Calculations on MnNa2F6 (No. 164) with r2SCAN yield a net magnetic moment of 0.33 μB per atom.
With r2SCAN, we obtain for AlBNAs (No. 160) (cell parameters taken from AlBNP) a density of states within about 0.2 eV of the Fermi level of 0.229 states/eV per atom.
Calculations on CoNa2CsF5 (No. 127) with r2SCAN yield a net magnetic moment of 0.33 μB per atom.
Calculations on SnSi3O8 (No. 12) ((010) plane strained biaxially by -3%, remaining dimensions unchanged) with r2SCAN yield a mean electron effective mass of 0.45 electron masses.
With MACE-MPA-0 (machine-learned potential), we obtain for CdBe5O6 (No. 8) (remark: without LO-TO splitting) a highest zone-center phonon frequency of 945 cm⁻¹.
Calculations on Sn2CdMgP4 (No. 82) with PET-OMat-S (machine-learned potential) yield an elastic constant C44 of 39.95 GPa, a Poisson's ratio (Hill average) of 0.277, a longitudinal speed of sound in a polycrystal of 4.854 km/s, a transverse speed of sound in a polycrystal of 2.698 km/s and an elastic Debye temperature of 302.6 K.
With LDA, we obtain for TaFeBa2O6 (No. 123) (remark: not the ground state) a density of states within about 0.2 eV of the Fermi level of 0.244 states/eV per atom, a spin polarisation near the Fermi level of -48.64 % and a largest spin moment on one atom of 3.063 μB.
Calculations on Sn2Au3Pd3 (No. 38) (cell parameters taken from Co3Au3Sn2) with WC yield a density of states within about 0.2 eV of the Fermi level of 0.371 states/eV per atom.
Calculations on ZrBr (No. 166) (cell parameters taken from ZrCl) with optB88-vdW (remark: doubtful) yield a density of states within about 0.2 eV of the Fermi level of 0.158 states/eV per atom.
With PBEsol, we obtain for Cs3BrI2 (No. 139) ((001) plane strained biaxially by -2.25%, remaining dimensions unchanged) an energy relative to the unstrained cell of 5.473 meV/atom and a mean in-plane stress, positive in tension of -0.770 GPa.
Calculations on GaIn2PAs2 (No. 8) (uniaxially strained by -1% along [001]) with PBEsol yield an energy relative to the unstrained cell of 0.743 meV/atom and a uniaxial stress, positive in tension of -0.913 GPa.
With MACE-MPA-0 (machine-learned potential), we obtain for VNb4N5 (No. 139) ((100) in-plane biaxial strain of +2%) a volume of 10.8 Å³ per atom.
Calculations on ScYTi2O6 (No. 156) (pressure: 4.5 GPa) with PBE yield a volume of 11.1 Å³ per atom.
With GFN1-xTB (tight binding), we obtain for In5P2As3 (No. 44) a shear modulus (Hill average) of 18.39 GPa, a Young's modulus (Hill average) of 49.91 GPa, a Poisson's ratio (Hill average) of 0.357, a Vickers hardness (empirical estimate) of 2.777 GPa, a longitudinal speed of sound in a polycrystal of 3.983 km/s and a transverse speed of sound in a polycrystal of 1.878 km/s.
Calculations on InAl2Ga3Sb6 (No. 8) (uniaxially strained by +1.6% along [100]) with PBEsol+D3 yield a density of states within about 0.4 eV of the Fermi level of 0.409 states/eV per atom.
Calculations on Ir3LaGeSi (No. 191) with PBE yield a density of states within about 0.4 eV of the Fermi level of 0.304 states/eV per atom.
Calculations on MgZn3O4 (I-42m) (+3% biaxial strain in the (001) plane, other dimensions held) with rigid-ion Morse (force field) yield an energy relative to the unstrained cell of 17.99 meV/atom and a mean in-plane stress, positive in tension of 7.592 GPa.
Calculations on FePt (Imm2) (+1.8% shear strain between [100] and [010]) with PBEsol yield a net magnetic moment of 1.58 μB per atom. Experimentally, unstrained FePt (L1_0, P4/mmm) has a saturation moment per atom of 1.7 μB (approximate value, magnetometry).
With r2SCAN, we obtain for Nb3Hf2N5 (No. 166) a lattice constant a of 3.153 Å, a lattice constant c of 38.64 Å, a density of 10.57 g/cm³, a mean distance to the nearest neighbour of 2.219 Å, a shortest distance from Nb to its first shell of neighbours of 2.215 Å and a longest distance from Nb to its first shell of neighbours of 2.261 Å.
Calculations on rocksalt PbTe with optB88-vdW yield a calculated smallest direct gap of 0.910 eV. When it is measured, the smallest direct gap is 0.32 eV (rocksalt, 300 K).
With PW91, we obtain for hcp Sc (P63/mmc) (at 6 GPa) a density of states within about 0.2 eV of the Fermi level of 1.750 states/eV per atom and a mean Fermi velocity of 2.723 10⁵ m/s.
With GFN1-xTB (tight binding), we obtain for wurtzite InP (No. 186) (pressure: 0.5 GPa) a volume of 26.5 Å³ per atom. In experiments on InP (F-43m) at ambient pressure, the volume is 25.27 Å³/atom (diffraction).
Calculations on BAl2N3 (No. 71) with r2SCAN yield a hole mass (harmonic mean over directions) of 0.572 m_e.
Calculations on Pd3Ga2AlI2 (I-4m2) with PBE (remark: doubtful: it includes the strain energy of another functional's geometry) yield a formation energy of -0.42 eV per atom.
With PBE, we obtain for Fe2GaO4 (Imma) (-2.4% biaxial strain in the (001) plane) a net magnetic moment of 0.07 μB per atom. In experiments on unstrained Fe2GaO4 (spinel, Fd-3m), the saturation moment per atom is 0.667 μB (slowly cooled).
With PET-OMat-S (machine-learned potential), we obtain for Pb3Se2Te (No. 71) (uniaxial ε_[010] = -2.4%, ε_⊥ = 0) an energy relative to the unstrained cell of 6.290 meV/atom and a uniaxial stress, positive in tension of -2.786 GPa.
Calculations on AlGaScN3 (No. 107) with PBEsol (remark: doubtful) yield a static dielectric constant of 63.5.
Calculations on ZrO2 (No. 137) (uniaxially strained by -0.5% along [001]) with HSE06@PBE yield a calculated band gap of 6.05 eV. When unstrained ZrO2 (tetragonal, P42/nmc) is measured, the band gap is 5.8 eV.
Calculations on orthorhombic ZnSiN2 (No. 33) with PBE0@PBE yield a calculated band gap of 5.37 eV.
With AM05, we obtain for Zr2LaKO6 (No. 225) a calculated band gap of 2.50 eV.
Calculations on GeZr2SnO8 (No. 38) with PBEsol (remark: doubtful) yield a hole mass (harmonic mean over directions) of 2.028 m_e.
Calculations on Pb2SSe (No. 25) with PBEsol (remark: doubtful: it includes the strain energy of another functional's geometry) yield a formation energy of -0.52 eV per atom.